When CaAuSb (P63mc, no. 186) is calculated with DFT-PBEsol, the bulk modulus B is 63 GPa.
When Sc2H2FBr3 (P3m1) is calculated with rVV10 (remark: doubtful), the electron effective mass m* is 3.19 mₑ.
When Mg2SiO4 (P-3m1, no. 164) (+1.2% uniaxial deformation along [11-20]) is calculated with r2SCANh, the calculated E_gap is 6.48 eV. When unstrained Mg2SiO4 (forsterite, Pnma) is measured, the band gap is 8.8 eV.
When CaPdAl6 (P4/mmm, no. 123) (ε_biax = -2.4% in the (001) plane) is calculated with DFT-PBEsol (remark: doubtful), the E(ε) − E(0) is 6.715 meV atom⁻¹.
When Ta2Ti3Ni (R-3m, no. 166) is calculated with MACE-MPA-0 (machine-learned potential), the lowest Γ-point phonon frequency excluding acoustic modes (imaginary reported as negative) is 56.74 cm⁻¹.
When K2Ca2SbAs (P4mm, no. 99) is calculated with MACE-MPA-0+D3(BJ) (machine-learned potential) (remark: without LO-TO splitting), the highest phonon wavenumber at q = 0 (without LO–TO splitting) is 210 cm⁻¹.
We ran BLYP on RbKNaSb (P63mc, no. 186) and found that its lowest Γ-point phonon frequency excluding acoustic modes (imaginary reported as negative) is 33.57 cm⁻¹.
We ran HSE12s on NiIr3 (Pm-3m, no. 221) and found that its calculated E_gap is 0.00 eV.
We ran PET-OMAD-S (machine-learned potential) on BaZrS3 (C2/m, no. 12) and found that its volume per atom is 24.8 Å^3/atom.
We ran DFT-PBEsol on Y5Zn (P4/mmm, no. 123) and found that its ab-plane ρ × λ is 13.68 10⁻¹⁶ Ω m², its ρ0 × λ (∥ c) is 35.47 10⁻¹⁶ Ω m², its Poisson's ratio (Hill) is 0.248, its polycrystalline longitudinal sound velocity is 4.060 km/s, its isotropic aggregate VS is 2.351 km/s and its Debye temperature from elastic constants is 256.0 K.
We ran DFT-r2SCAN on Ni2PdO4 (Cmmm) and found that its largest atomic spin magnetic moment is 1.623 μ_B.
When A15 Nb3Sn (Pm-3n, no. 223) is calculated with MACE-MPA-0 (machine-learned potential), the lowest Γ-point phonon frequency excluding acoustic modes (imaginary reported as negative) is 79.64 cm⁻¹.
We ran DFT (LDA) on InAu2Sb (R-3m) (remark: doubtful: it relaxed to a cell whose proportions differ from the given one's by over 8%) and found that its volume per atom is 21.5 Å^3/atom.
When SbVO4 (C2, no. 5) is calculated with DFT-PBEsol, the volume per atom is 16.4 Å^3/atom.
When GeSi5 (Imm2, no. 44) (-1.5% uniaxial deformation along [010]) is calculated with DFT-PBEsol (remark: doubtful), the average ε∞ is 13.85, the isotropic average of the lattice thermal conductivity tensor at 300 K is 53.20 W/m-K, the lattice thermal conductivity (κxx + κyy + κzz)/3 at 300 K with one isotope per element is 57.86 W/m-K and the orientationally averaged refractive index in the long-wavelength limit is 3.722.
When Mo3Pb (Pm-3n, no. 223) (using the Mo3Sn cell parameters) is calculated with WC, the average DOS within approximately ±0.2 eV of the Fermi level is 0.625 states/eV per atom.
When BiSbSe3 (R3m, no. 160) (P = 3 GPa) is calculated with HSE06+D3(BJ), the volume per atom is 25.0 Å^3/atom.
When In2SnBr2I2 (C2/m, no. 12) is calculated with DFT-PBEsol, the bulk modulus B is 18 GPa.
We ran DFT-r2SCAN on CoNi2Cu (P4/mmm, no. 123) and found that its D_calc is 9.251 g cm⁻³, its mean nearest-neighbour distance is 2.453 angstrom, its a-axis lattice constant is 2.483 angstrom, its c lattice constant is 6.982 angstrom and its average Ni-site bond length (12 nearest neighbors) is 2.478 angstrom.
We ran DFT-r2SCAN on CsNaPdO2 (C2/m, no. 12) (remark: doubtful) and found that its directionally averaged hole effective mass (harmonic mean) is 2.694 mₑ.
We ran HISS on CaGeN (P4/nmm, no. 129) (+3% uniaxial deformation along [001]) and found that its average DOS within approximately ±0.2 eV of the Fermi level is 0.138 states/eV per atom, its E(ε) − E(0) is 11.17 meV atom⁻¹ and its stress along the uniaxial loading direction (positive for tension) is 7.243 GPa.
We ran MACE-MPA-0 (machine-learned potential) on CaIrGe2 (R-3m) and found that its volume per atom is 20.2 Å^3/atom.
We ran SevenNet-l3i5 (machine-learned potential) on monoclinic AlNbO4 (C2/m) (+3% uniaxial strain along [010]) and found that its volume per atom is 12.4 Å^3/atom.
We ran DFT-PBEsol on Mg2Zn2S2SeTe (Pm, no. 6) and found that its electron effective mass m* is 0.18 mₑ.
We ran DFT-r2SCAN on Ca4AsSbO (I4mm, no. 107) and found that its electron effective mass m* is 0.27 mₑ.
We ran DFT-HSE06 on B1 CdS (+0.5% uniaxial deformation along [111]) and found that its calculated min. direct gap is 2.555 eV. In experiments on unstrained CdS (P63mc), the band gap is 2.42 eV.
When KBaSb (F-43m) is calculated with DFT-PBEsol, the bulk modulus B is 21 GPa.
When SrOCl (C2/m, no. 12) is calculated with MACE-MPA-0+D3(BJ) (machine-learned potential), the bulk modulus B is 47 GPa.
When Ni7Al (I4/mmm, no. 139) (ε_biax = +1.5% in the (100) plane) is calculated with DFT-PBEsol (remark: without LO-TO splitting), the highest phonon wavenumber at q = 0 (without LO–TO splitting) is 342 cm⁻¹.
When Ba2CuAl7 (P-4m2, no. 115) is calculated with OFR2, the volume per atom is 22.5 Å^3/atom.
When LaLiAuAg (R3m, no. 160) is calculated with r2SCAN+SOC, the volume per atom is 22.4 Å^3/atom.
We ran HLE16 on ordered Ga0.5Al0.5N (R3m, no. 160) (-1% uniaxial deformation along [11-20]) and found that its calculated min. direct gap is 3.440 eV.